Computed values

compound & space group & system & theory & remark & result & measured \\
\hline
Ba2La3As4 & P63/mcm & - & r2SCAN & - & theoretical density 5.77 g/cc; cohesive energy 4.47 eV/atom; total density of states (TDOS) at EF 0.928 per eV per atom & - \\
Zr3Rh4Ge4 & Immm, no. 71 & wavelength: 633, thickness: 10 & r²SCAN, for the best-conducting or the mean polarisation & - & lowest plasmon energy ħω_p (highest-conductivity or averaged polarization) 20.48 eV & - \\
CuFeF6 & P2_1/c, no. 14 & - & r2SCAN & - & magnetization M 0.00 μ_B/atom & - \\
MgSc3B2O4 & R3m, no. 160 & - & PBE & - & cell volume per atom 11.8 Å3/atom & - \\
CuAu-I GaAlAs2 & - & - & r2SCAN & - & strongest IR peak position 354 cm-1; band strength A of the most intense infrared absorption 488 km/mol per formula unit; total IR intensity per unit volume 11.45 km/mol per Å³; IR intensity ratio I_max/ΣI 47 %; highest Γ-point phonon frequency without LO–TO splitting 374 cm-1 & - \\
chromium jarosite (KCr3(SO4)2(OH)6) & - & - & r²SCAN+U & - & maximum atomic magnetic moment μ_max 2.43 μ_B & ordered moment = 1.1 μB (jarosite, for Cr) \\
Li2CaAu4 & I4/mmm, no. 139 & - & r2SCAN & - & magnetization M 0.00 μ_B/atom & - \\
CuFe2O4 & Cm, no. 8 & - & r2SCAN & - & cell volume per atom 10.5 Å3/atom & - \\
Heusler ScCu2In & Fm-3m & - & PBE & - & bulk elastic modulus 97 GPa & - \\
RbBa2Br5 & P2_1/c, no. 14 & - & HSEsol & - & magnetization M 0.00 μ_B/atom & - \\
ThMg2 & P6/mmm & - & r2SCAN & - & formation energy from the elements 0.01 eV/atom & ThMg2 (phase not stated): formation enthalpy = -7.5 kcal/mol (298 K) \\
Ra5Bi2O9Cl2 & R-3m, no. 166 & - & r2SCAN & - & theoretical density 6.94 g/cc; energy above the lowest-energy combination of other phases 7 meV atom⁻¹; cohesive energy 4.41 eV/atom & - \\
Rb2LiVSe4 & Fddd, no. 70 & - & PBE & - & theoretical density 3.48 g/cc; energy above the lowest-energy combination of other phases -66 meV atom⁻¹; cohesive energy 3.46 eV/atom & - \\
CeAcF6 & P2_1/m, no. 11 & - & r²SCAN+rVV10 & - & formation energy from the elements -4.52 eV/atom & - \\
MnF2·2H2O & Imm2, no. 44 & - & r²SCAN+rVV10 & - & formation energy from the elements -1.66 eV/atom & - \\
MgCoH3 & Pnma, no. 62 & transition: Néel & r²SCAN linear response, Monte Carlo & - & antiferromagnetic ordering temperature T_N from linear-response exchange parameters 939 K & - \\
BaCoSiO4 & P63 & - & r²SCAN+U & - & cell volume per atom 15.1 Å3/atom & - \\
Tl2Mn3F12 & R-3m, no. 166 & - & r²SCAN+U & the magnetic order is undecided & magnetization M 0.65 μ_B/atom & - \\
K3Pd4F13 & I4/mmm, no. 139 & - & r2SCAN & - & cell volume per atom 14.3 Å3/atom & - \\
NaSi & C2/c, no. 15 & - & r2SCAN & - & cell volume per atom 23.7 Å3/atom & volume = 24.23 Å³/atom (293 K, diffraction) \\
BeGaReO6 & P2_1, no. 4 & - & r²SCAN+rVV10 & - & theoretical density 5.04 g/cc; cohesive energy 5.61 eV/atom & - \\
ScMoF6 & R-3, no. 148 & bands: r2scan & constrained RPA (on r²SCAN's bands without spin) & - & Hubbard parameter U of the frontier d bands in the constrained random-phase approximation 5.3 eV; Hund's exchange JH of the frontier d bands from constrained RPA 0.39 eV; frontier d-band interaction-to-bandwidth ratio U/W (cRPA) 19.48; energy needed to transfer an electron from one ion to another, normalized by its orbitals' broadening from hopping 25.37 & - \\
K4BeP2 & R-3m, no. 166 & - & G0W0 from r²SCAN, before the exciton & - & computed G₀W₀ quasiparticle gap (excitonic effects neglected) 2.50 eV & - \\
Co2Pt & Cmcm, no. 63 & - & r2SCAN & - & magnetization M 1.40 μ_B/atom & - \\
cubic BaZrO3 & - & - & an optimally tuned hybrid (PBE-based) & - & tuned short-range Hartree–Fock exchange fraction 24.0 %; spread Ω of the Wannier function used in the optimal tuning 1.68 Å² & - \\
CaFe2N3 & Cmc2_1, no. 36 & - & r2SCAN & - & theoretical density 4.30 g/cc; cohesive energy 4.74 eV/atom; total density of states (TDOS) at EF 0.34 per eV per atom & - \\
Mn2WO6 & P-31c & - & r²SCAN+rVV10 & - & magnetization M 0.22 μ_B/atom & - \\
Rb2FeTiO4 & C2, no. 5 & - & r²SCAN+U & - & theoretical density 2.73 g/cc & - \\
AcBi2NiNpO9 & P21 & - & r²SCAN+U & - & theoretical density 8.64 g/cc; energy above the lowest-energy combination of other phases 71 meV atom⁻¹ & - \\
Eu4Bi3 & I-43d & - & r²SCAN+rVV10 & - & formation energy from the elements -1.14 eV/atom & - \\
OH2SeCl2 & P1 & - & r²SCAN+rVV10 & - & magnetization M 0.00 μ_B/atom & - \\
SbOCl3 & P-1, no. 2 & - & r²SCAN+D4 & - & cell volume per atom 24.0 Å3/atom & - \\